Calculated properties

BiSeI in Pnma | r²SCAN+rVV10 | density 6.95 g/cm³ | energy above competing phases -20 meV/atom | cohesive energy 2.73 eV/atom; vs experiment: density = 7.16 g/cm³ (298 K, X-ray)
alpha-FePO4 | DFT-PBE | volume 15.1 Å³ per atom; vs experiment: volume = 13.66 Å³/atom (293 K, diffraction)
LuSF in R-3m | DFT-HSE06 | computed band gap 3.41 eV
ordered Hf0.5Zr0.5O2 in Pc | DFT-r2SCAN | shear modulus 112 GPa | Young's modulus 286 GPa
MnSnO4 in Cmmm | r²SCAN+U | computed least direct gap 1.64 eV
Ra3AsI3 in R3c | r²SCAN+rVV10 | magnetic moment 0.00 μB per atom
Ba2YTaO6 in Fm-3m | DFT-PBE | formation energy -3.17 eV per atom
La2YMn3P3O3 in P4/nmm | DFT-r2SCAN | largest atomic moment 3.68 μB | magnetisation 0.00 T | lead of parallel spins over the best other order -517 meV per magnetic atom